First-principles data

cubic AlBa2BiO6 [Fm-3m] was studied in GGA-PBEsol, where its lowest optical-branch frequency at the BZ center (negative for an imaginary mode) equals 84.04 cm⁻¹.
Within PET-OMAD-S+D3(BJ) (machine-learned potential), cubic GaMgRhTi [F-43m] is found to have a lowest optical-branch frequency at the BZ center (negative for an imaginary mode) of 175.8 cm⁻¹.
monoclinic Ge4HfNi4Ti2Zr [Pm] was studied in vdW-DF3-opt2, where its theoretical band gap equals 0.63 eV.
Within GAM, A15 vanadium-gallium is found to have a DOS within ~0.2 eV of EF of 1.911 states/eV per atom.
Within HISS, Cu2HgGeS2Te2 [C2] (-2% biaxial strain in the (010) plane) is found to have a theoretical minimum vertical band gap of 1.143 eV, a strain energy of 4.583 meV per atom and an average in-plane stress (tensile positive) of -1.550 GPa.
W2NbRu2Cu [P4mm] (on the lattice of Ta2NbRu2Cu) was studied in GGA-PBEsol, where its DOS within ~0.2 eV of EF equals 1.118 states/eV per atom, its direction-averaged Drude plasma frequency equals 3.963 eV, its Drude ħω_p (ab-plane component) equals 4.591 eV, its direction-averaged ρλ equals 10.55 10⁻¹⁶ Ω m² and its ρ0λ within the basal plane equals 8.061 10⁻¹⁶ Ω m².
CoNiGaHg [Pmmm] was studied in GGA-PBEsol, where its DOS within ~0.4 eV of EF equals 0.730 states/eV per atom and its maximum zone-centre phonon frequency ω_max of the modelled cell equals 257.4 cm⁻¹.
GaAlAs2 [Cm] was studied in r2SCAN+SOC, where its cell volume per atom equals 22.8 Å3/atom.
Within r²SCAN, Hf2RuSi2 [Immm] (remark: without LO-TO splitting) is found to have a top zone-centre optical mode of 456 cm⁻¹.
Within HSE, monoclinic Ag2CdSSe3Si [Cm] is found to have an enthalpy of formation of -0.49 eV atom⁻¹.
In3AlN3As [P3m1] was studied in r²SCAN, where its enthalpy of formation equals -0.23 eV atom⁻¹.
Lu2Ge2O7 [C2/m] (on the lattice of Lu2Si2O7) was studied in r²SCAN, where its lowest optical-branch frequency at the BZ center (negative for an imaginary mode) equals -70.02 cm⁻¹, its average ε∞ equals 3.369 and its static refractive index n(0) averaged over directions equals 1.835.
As measured, TiSi (Pnma) has a = 6.55, b = 3.64, c = 4.99 Å (published cell of synthetic TiSi, on the paper's own axes). As measured, unstrained TiSi (Pnma) has a density of 4.21 g/cm³ (X-ray). FeB-type titanium monosilicide [Pnma] (+1% (001) biaxial strain) was studied in r²SCAN, where its unit-cell parameter a equals 6.571 Å, its unit cell dimension b equals 3.670 Å, its unit-cell parameter c equals 4.963 Å, its density equals 4.215 g/cm3, its average nearest-neighbour interatomic distance equals 2.482 Å and its shortest Ti–X distance (X in the first shell) equals 2.562 Å.
Within GGA-PBEsol, monoclinic In2N4ScY [C2/m] (-2.4% (001) biaxial strain) is found to have a lowest optical-branch frequency at the BZ center (negative for an imaginary mode) of 115.4 cm⁻¹, an average ε∞ of 8.896 and a static refractive index n(0) averaged over directions of 2.983.
Experimentally, unstrained TiCu2Al (Fm-3m) has a volume of 13.66 Å³/atom (diffraction). Within GGA-PBEsol, TiCu2Al [Fm-3m] (-1.6% biaxial strain in the (001) plane) is found to have a cell volume per atom of 13.1 Å3/atom.
Within vdW-DF3-opt2, Sr3Al2SnGe [Imm2] is found to have an enthalpy of formation of -0.56 eV atom⁻¹.
CsMg4As3 [P4/mmm] was studied in GGA-PBEsol, where its cell volume per atom equals 26.4 Å3/atom.
Within r²SCAN, tetragonal AuTi2 [I4/mcm] is found to have an enthalpy of formation of -0.18 eV atom⁻¹.
Within GGA-PBEsol, tetragonal NbO4W [P-421m] is found to have an enthalpy of formation of -2.29 eV atom⁻¹.
monoclinic Cl2Cs2F2KRb [P2/m] was studied in r²SCAN, where its average distance from F to its 6 nearest neighbors equals 3.195 Å and its average distance from Cl to its 6 nearest neighbors equals 3.200 Å.
tetragonal CdFe2Y3 [P4/mmm] was studied in GGA-PBEsol, where its DOS within ~0.2 eV of EF equals 1.419 states/eV per atom, its spin polarization near the Fermi level equals -57.73 %, its arithmetic mean of the Voigt and Reuss shear moduli equals 25.92 GPa, its E_VRH equals 68.65 GPa, its elastic stiffness coefficient c11 equals 99.90 GPa and its elastic stiffness coefficient c12 equals 42.46 GPa.
orthorhombic silver selenide [Pnma] was studied in r²SCAN (remark: without LO-TO splitting), where its top zone-centre optical mode equals 171 cm⁻¹.
In experiments on unstrained Nb3Au (Pm-3n), the volume is 17.73 Å³/atom (diffraction). Nb3Au [Pm-3n] (+3% biaxial strain in the (111) plane) was studied in PET-OMat-S (machine-learned potential), where its cell volume per atom equals 18.3 Å3/atom.
tetragonal Cs2F4Sr [I4/mmm] (+0.5% (001) biaxial strain) was studied in GGA-PBEsol (remark: without LO-TO splitting), where its top zone-centre optical mode equals 348 cm⁻¹.